RPBE run on Fe₂GaMn [#225] finished: calculated VBM–CBM gap = 0.00 eV
GGA-PBE run on AlO₃Sc perovskite [#62] finished: mean atomic volume = 9.5 A^3/atom; vs expt.: volume 9.30 Å³/atom (293 K, diffraction)
GGA-PBE run on Ba₄NaO₁₂Sb₃ [#229] finished: length of lattice vector a = 8.398 Å; vs expt.: a = 8.221 Å (cubic)
PET-OMat (a learned potential that was trained on PBE), at its own relaxed structure and not DFT's run on B20 MnSi [P213] finished: formation energy per atom = -0.45 eV/atom; vs expt.: formation enthalpy -60.7 kJ/mol (298 K)
PBE+U run on Ba₂O₆WZn [#225] finished: formation energy per atom = -2.61 eV/atom
LAK run on CdCr₂Se₄ spinel finished: polycrystalline shear modulus G = 28.2 GPa, Young's modulus (isotropic average) = 74.3 GPa, isotropic transverse contraction ratio = 0.318, C11 = 91.7 GPa, C12 = 56.0 GPa, C13 = 56.0 GPa
r²SCAN+D3 run on GeHfO₄ [#88] finished: mean atomic volume = 10.3 A^3/atom; vs expt.: volume 10.34 Å³/atom (diffraction)
r²SCANh run on YB6 [Pm-3m] finished: polycrystalline shear modulus G = 84.2 GPa, Young's modulus (isotropic average) = 219 GPa, isotropic transverse contraction ratio = 0.299, C11 = 488 GPa, C12 = 28.8 GPa, C13 = 28.8 GPa; vs expt.: Young's modulus 383 GPa
optB88-vdW run on F₂S₃SnSr₂ [#62] finished: length of lattice vector a = 5.959 Å, lattice parameter b = 19.004 Å, lattice parameter c = 5.944 Å; vs expt.: a = 5.936, b = 18.842, c = 5.949 Å (diffraction, on the paper's own axes)
LAK run on perovskite NdO₃Sc finished: formation energy per atom = -3.79 eV/atom
optB88-vdW run on V5Ge3 [I4/mcm] finished: net magnetic moment μ = 0.00 μB/atom
BEEF-vdW run on Mn₁₅Si₂₆ [#122] finished: formation energy per atom = -0.39 eV/atom
B3LYP run on FeTe2O5Br [P21/c] finished: characteristic Debye temperature Θ = 207 K
B3LYP run on I₂O₆Pd [#61], structure from r2SCAN with the rVV10 vdW correction finished: calculated minimum direct band gap = 3.31 eV
revPBE run on GdO₃Sc [#62] finished: formation energy per atom = -3.33 eV/atom
r²SCAN run on ceria (CeO₂), structure relaxed with r2SCAN+D4 (remark: of the electrons alone, at long wavelengths) finished: optical refractive index = 2.63, optical birefringence = 0.000; vs expt.: refractive index 2.2 (cubic, at 5000 nm)